With r²SCAN+rVV10, we obtain for orthorhombic Ca₅In₂Sb₆ in Pbam, orthorhombic a formation energy from the elements of -0.93 eV atom⁻¹.
With r²SCAN+rVV10, we obtain for Mo2Co3Si in P63/mmc a formation energy from the elements of -0.20 eV atom⁻¹.
Calculations on rhombohedral AlGe₃S₂₁Y₉ in R3, rhombohedral with r2SCAN yield a formation energy from the elements of -1.80 eV atom⁻¹.
With r²SCAN+U, we obtain for P2-NaCoO2 in P63/mmc a formation energy from the elements of -1.52 eV atom⁻¹.
Calculations on Ca2Cu3Ga6 in R-3c with r²SCAN-L yield a formation energy from the elements of -0.33 eV atom⁻¹.
With r2SCAN, we obtain for orthorhombic Hf₅Sb₂SnZn in Cmcm, orthorhombic a formation energy from the elements of -0.54 eV atom⁻¹.
Calculations on YGG (yttrium gallium garnet) with r2SCAN yield a formation energy from the elements of -2.82 eV atom⁻¹.
Calculations on Bi4As3Se in Pm with r²SCAN+rVV10 yield a formation energy from the elements of -0.07 eV atom⁻¹.
With r2SCAN, we obtain for Cd4BeS5 in I-4 a formation energy from the elements of -0.87 eV atom⁻¹.
Calculations on orthorhombic Al₄Mn₃ in Immm, orthorhombic with r2SCAN yield a formation energy from the elements of -0.18 eV atom⁻¹.
With HSEsol, we obtain for tetragonal In₂S₄Te in I4/m, tetragonal a formation energy from the elements of -0.45 eV atom⁻¹.
Calculations on monoclinic LiCoPO₄ (lithium cobalt phosphate) in Cc, monoclinic with r²SCAN+U yield a formation energy from the elements of -2.28 eV atom⁻¹.
Calculations on rhombohedral CoFe₆ in R-3m, rhombohedral with r2SCAN yield a formation energy from the elements of -0.07 eV atom⁻¹.
Calculations on inverse spinel NiFe2O4 in Imma with r²SCAN+U yield a formation energy from the elements of -1.60 eV atom⁻¹. In experiments on NiFe2O4 (Fd-3m), the formation enthalpy is -1084 kJ/mol (298 K).
With r²SCAN+rVV10, we obtain for orthorhombic lithium indium diselenide a formation energy from the elements of -1.03 eV atom⁻¹.
Calculations on monoclinic ThSiO₄ (thorium silicate) in P2₁/c, monoclinic with r²SCAN+rVV10 yield a formation energy from the elements of -3.67 eV atom⁻¹. When ThSiO4 (P21/c) is measured, the formation enthalpy is -2110.8 kJ/mol (huttonite, 298.15 K).
With r2SCAN, we obtain for tetragonal Ni₃Zn in I4/mmm, tetragonal a formation energy from the elements of -0.10 eV atom⁻¹.
Calculations on Nb8AlC4 in C2/m with r2SCAN yield a formation energy from the elements of -0.53 eV atom⁻¹.
Calculations on zinc-blende GaP in F-43m with r²SCAN+rVV10 yield a formation energy from the elements of -0.51 eV atom⁻¹. In experiments on it, the formation enthalpy is -101 kJ/mol.
With PBEsol, we obtain for WMoB in Fmmm a formation energy from the elements of -0.34 eV atom⁻¹.
Calculations on Ba2Mg6Pb3 in P-62m with r2SCAN yield a formation energy from the elements of -0.38 eV atom⁻¹.
Calculations on orthorhombic BiRbTe₃Zn in Cmcm, orthorhombic with r²SCAN+rVV10 yield a formation energy from the elements of -0.66 eV atom⁻¹.
Calculations on orthorhombic Ca₂O₆TaTm in Imm2, orthorhombic with r2SCAN yield a formation energy from the elements of -3.37 eV atom⁻¹.
Calculations on Ag2Se in Pnma with r²SCAN+rVV10 yield a formation energy from the elements of -0.11 eV atom⁻¹. When Ag2Se (P212121) is measured, the formation enthalpy is -43 kJ/mol, or -0.15 eV/atom (298 K, thermochemical tables).